DFT results

Within DFT-PBEsol, C3Li2Sn2 [R3m] (+1.6% (0001) biaxial strain) is found to have a V/N of 14.2 Å3/atom.

Cd2SeTe [R3m] (+1% (0001) biaxial strain) was studied in PBE+D3(BJ), where its V/N equals 32.3 Å3/atom.

Within RPBE, CdHgS2 [P3m1] (P3m1 configuration, 50% heteroatomic pairs) is found to have a V/N of 27.7 Å3/atom.

Within r2SCAN+D4, MgAl2O4 [Imma] is found to have a V/N of 9.2 Å3/atom. When MgAl2O4 (Fd-3m) is measured, the volume is 9.87 Å³/atom (diffraction).

Within DFT-PBEsol, Al3N7Sc4 [R-3m] (-1% (0001) biaxial strain) is found to have a V/N of 9.8 Å3/atom.

Within DFT (LDA), BNi2 [I4/mcm] is found to have a V/N of 8.3 Å3/atom. When BNi2 (I4/mcm) is measured, the volume is 8.82 Å³/atom (diffraction).

Within CHGNet 0.3.0 (machine-learned potential), MoSnO4 [Pmn21] is found to have a V/N of 12.4 Å3/atom.

Lu2Ni3Si5 [Ibam] (-1% uniaxial strain along [010]) was studied in PET-OMat-S (machine-learned potential), where its V/N equals 14.6 Å3/atom.

Eu3O5Ti [I4/mcm] was studied in PBE+U, where its V/N equals 15.4 Å3/atom.

Hf2NbO8Zr [Amm2] was studied in DFT-PBEsol, where its V/N equals 10.8 Å3/atom.

Within CHGNet 0.3.0 (machine-learned potential), NiOSrTe [Cmcm] (remark: doubtful: it relaxed to a cell whose proportions differ from the given one's by over 8%) is found to have a V/N of 22.5 Å3/atom.

F3In [R-3c] (R32 starting configuration) was studied in PET-MAD-S 1.6 (machine-learned potential), where its V/N equals 14.5 Å3/atom. Measurements on it find a volume of 15.19 Å³/atom (diffraction).

cubic F3NiRb [Pm-3m] was studied in DFT-r2SCAN, where its V/N equals 13.4 Å3/atom. In the lab, F3NiRb (P63/mmc) shows a volume of 14.10 Å³/atom (diffraction).

alpha-Al2O3 [R-3c] (at 5 GPa) was studied in DFT-PBEsol, where its V/N equals 8.4 Å3/atom. Experimentally, Al2O3 (R-3c) at ambient pressure has a volume of 8.47 Å³/atom (300 K, diffraction).

Al2GaPtRu2 [Cmmm] was studied in PET-OMat-S (machine-learned potential), where its V/N equals 13.9 Å3/atom.

InAsAl2P4 [P3m1] was studied in r2SCAN+D3(BJ), where its V/N equals 21.9 Å3/atom.

Br4CsI2NaPd [I-4m2] (at 6 GPa) was studied in r2SCAN+D3(BJ)-ATM, where its V/N equals 27.8 Å3/atom.

GaTa [Cmmm] was studied in DFT-PBE, where its V/N equals 16.8 Å3/atom.

Lu2Sc2Sn3 [P-6m2] (at 6 GPa) was studied in PET-OMat-S (machine-learned potential), where its V/N equals 27.9 Å3/atom.

NNb2 [P-3m1] was studied in DFT (LDA), where its V/N equals 13.3 Å3/atom.

PbSnSSe [R3m] (-1% biaxial strain in the (0001) plane) was studied in DFT-PBEsol, where its V/N equals 25.6 Å3/atom.

Within PET-OMat-S+D3(BJ) (machine-learned potential), Bi3SbTe6 [R3m] (-0.5% (001) biaxial strain) is found to have a V/N of 33.3 Å3/atom.

GeHfCSn [P3m1] was studied in DFT-PBEsol, where its V/N equals 19.2 Å3/atom.

Pd3Ag [Cmmm] was studied in DFT-PBE, where its V/N equals 15.8 Å3/atom.

PbHgS2 [R3m] was studied in r2SCAN+D3(BJ), where its V/N equals 23.4 Å3/atom.

Within DFT-PBE, LuTaO4 [P2/c] is found to have a V/N of 12.8 Å3/atom. When it is measured, the volume is 11.92 Å³/atom (diffraction).

Ge7Sn [Pmm2] was studied in DFT-PBE, where its V/N equals 25.4 Å3/atom.

Se3TeW2 [P3m1] (at 8 GPa) was studied in rev-vdW-DF2, where its V/N equals 19.4 Å3/atom.

Within DFT-PBE, C4Er3Mn [Immm] is found to have a V/N of 13.3 Å3/atom.

Within MACE-MPA-0 (machine-learned potential), N6Ta5Zr [C2/m] is found to have a V/N of 11.3 Å3/atom.

Within DFT-PBE, CrNi5Y2 [R3m] is found to have a V/N of 14.9 Å3/atom.

Al2In3N7Sc2 [R3m] was studied in DFT-r2SCAN, where its V/N equals 11.1 Å3/atom.